Simulation summary

| crystal | space group | system | functional | remark | result | experiment |
|---|---|---|---|---|---|---|
| (010) Mg1 Ni2 Zr1 surface | Amm2 | 10.1 Å film | DFT (PBEsol) | - | workfunction 3.8 eV | - |
| Co1 Fe4 Ni15 | P4/mmm | aluminum at the iron position (site 1 of 2), 25% Al | DFT (r2SCAN) | - | average DOS within approximately ±0.4 eV of the Fermi level 0.665 states/eV per atom; spin polarisation in the vicinity of the Fermi level -57.09 %; total magnetization of the cell 20.86 μB; highest spin moment of any atom 3.211 μB | - |
| Ba2 In2 O5 | C2/c | germanium at the indium position, 1 in 8 | r2SCAN+rVV10 | - | calculated largest eigenvalue gap in the neighborhood of the Fermi level 1.236 eV; calculated occupied-unoccupied gap 0.000 eV | Ba2 In2 O5 (Ima2): optical gap = 2.94 eV (at an unstated temperature, by diffuse reflectance spectroscopy, on a polycrystal) |
| LaNiCuAl2 | P4/nmm | (100) surface, 10.6 Å film | hybrid DFT (HSE06) | - | average DOS within approximately ±0.2 eV of the Fermi level 0.597 states/eV per atom | - |
| (110) N5 Ta1 Y4 surface | I4 | 21.1 Å film | hybrid DFT (HSE06) | doubtful: it includes the strain energy of another functional's geometry | γ_surf 1.8 J m⁻² | - |
| In3GaPSb3 | R3m | (11-20) surface, 4.4 Å film | hybrid DFT (HSE06) | - | electron affinity (EA) 3.5 eV | - |
| Ca1 F6 Mn1 | P312 | lanthanum at the calcium position, 1 in 6 | vdW-DF | doubtful: it includes the strain energy of another functional's geometry | energy of substitution -1.6 eV | - |
| (101) La1 Ni4 Zn2 surface | I4/mmm | 11.7 Å film | DFT (PBEsol) | - | average DOS within approximately ±0.2 eV of the Fermi level 0.670 states/eV per atom | - |
| Co3NiPt4 | P1 | - | DFT (PBEsol) | - | total magnetic moment per atom 1.0 μB per atom | - |
| (001) ordered Ta₀.₅Nb₀.₅C surface | I4₁/amd | 11.1 Å film | hybrid DFT (HSE06) | doubtful: it includes the strain energy of another functional's geometry | γ_surf 1.7 J m⁻² | - |
| Ca1 Hf4 S8 | R-3m | neutral hafnium vacancy (site 1 of 2), 26-atom cell | DFT (r2SCAN) | - | average outward movement of the atoms coordinating the defect site -0.020 Å; displacement d_max of the most displaced host atom 0.238 Å | - |
| ordered PbS₀.₂₅Se₀.₅Te₀.₂₅ | P2/m | iodine at the tellurium position, 1 in 4 | r2SCAN+rVV10 | - | energy of substitution 0.2 eV | - |